Simulation summary

According to DFT (PBE), cubic perovskite RbZnF3 (biaxially strained by +1.5% in the (111) plane) has a computed min. direct gap of 4.662 eV.

According to PET-OMat-S (machine-learned potential), Ta2NbN3 (No. 164) has a lowest zone-center optical phonon frequency (negative if imaginary) of 68.68 cm-1.

Experiment gives ZrTiO4 (alloy, Pbcn) a band gap of 3.65 eV (diffuse reflectance at room temperature). At the DFT (r2SCAN) level, ZrTiO4 (No. 18) shows a computed min. direct gap of 3.152 eV.

According to DFT (PBE), TiTaO4 (No. 31) (under biaxial strain of +2% in the (100) plane, other dimensions fixed) has a DOS near E_F (about ±0.4 eV) of 0.472 states/eV per atom, a DOS spin polarization near E_F of 43.98 %, a max. atomic spin moment m_s of 0.524 μB, an E_strained − E_unstrained of 10.65 meV/atom and an average in-plane stress (σ_xx + σ_yy)/2 (tensile > 0) of 6.959 GPa.

According to DFT (PBEsol), HfSnS4 (No. 65) has a mean atomic volume of 23.1 A^3/atom.

At the AM05 level, ZnSiO3 (No. 72) (starting from the Ibam structure) shows a computed band gap of 3.61 eV.

At the WC level, Ag5Bi3Sb4 (No. 25) shows a DOS near E_F (about ±0.4 eV) of 0.405 states/eV per atom.

At the DFT (PBE) level, A-type Y2O3 (P-3m1) (+0.5% biaxial strain in the (0001) plane) shows a strain along the (0001) plane normal of -0.538 %.

At the PET-OMat-S (machine-learned potential) level, B4NPSb2 (No. 160) shows an E_form of 0.46 eV atom⁻¹.

Experimentally, Se (P3121) has a volume of 27.26 Å³/atom (diffraction). At the DFT (PBEsol) level, trigonal Se (remark: doubtful: it relaxed to a cell whose proportions differ from the given one's by over 8%) shows a mean atomic volume of 24.0 A^3/atom.

According to PBE+U, Ba2CuNi2O5 (No. 65) has a mean atomic volume of 15.5 A^3/atom.

At the DFT (r2SCAN) level, rorisite (CaFCl) (No. 129) shows a lowest zone-center optical phonon frequency (negative if imaginary) of 147.1 cm-1.

According to DFT (PBEsol), Mn3HgTe4 (No. 215) (under 2 GPa) has a magnetic moment per atom of 1.82 Bohr magnetons per atom.

According to MACE-MPA-0 (machine-learned potential), Pt3Pd4NiSi8 (No. 6) (+1.5% axial strain in the [100] direction) has an E_strained − E_unstrained of 1.771 meV/atom and a tension-positive uniaxial stress of 2.554 GPa.

At the DFT (PBEsol) level, Hg6TeS2Se3 (No. 5) shows an E_form of -0.17 eV atom⁻¹.

According to DFT (r2SCAN), β-tin Si (remark: doubtful: it includes the strain energy of another functional's geometry) has a total-energy difference E − E_C2/m of 324.5 meV/atom.

At the DFT (LDA) level, BaSrTi2O6 (R3m) shows a mean atomic volume of 11.9 A^3/atom.

According to DFT (PBE), Pb3ZrTi2O9 (No. 25) (biaxially strained by +2% in the (001) plane) (remark: doubtful) has a directional harmonic mean hole mass ⟨1/m_h*⟩⁻¹ of 0.583 m_e.

According to MACE-MPA-0 (machine-learned potential), CoMnFeS4 (No. 74) (remark: not the ground state) has a lowest zone-center optical phonon frequency (negative if imaginary) of 92.35 cm-1.

Experiment gives Ba2YNbO6 (Fm-3m) a volume of 14.99 Å³/atom (diffraction). At the PET-OMAD-S (machine-learned potential) level, Ba2YNbO6 (No. 225) shows a mean atomic volume of 14.9 A^3/atom.

According to PET-OMAD-S+D3(BJ) (machine-learned potential), Al4SeS3 (No. 156) has an E_form of -0.82 eV atom⁻¹.

At the PET-OMAD-S+D3(BJ) (machine-learned potential) level, WMo3S8 (No. 8) (+1% axial strain in the [010] direction) shows a mean atomic volume of 16.3 A^3/atom.

According to DFT (r2SCAN), TiPtNi2Si4 (No. 6) (keeping the ZrPtNi2Si4 lattice) has a DOS near E_F (about ±0.2 eV) of 0.444 states/eV per atom.

According to DFT (PBE), HfZrSi2O8 (No. 119) (-1.2% axial strain in the [100] direction) has a mean atomic volume of 11.0 A^3/atom.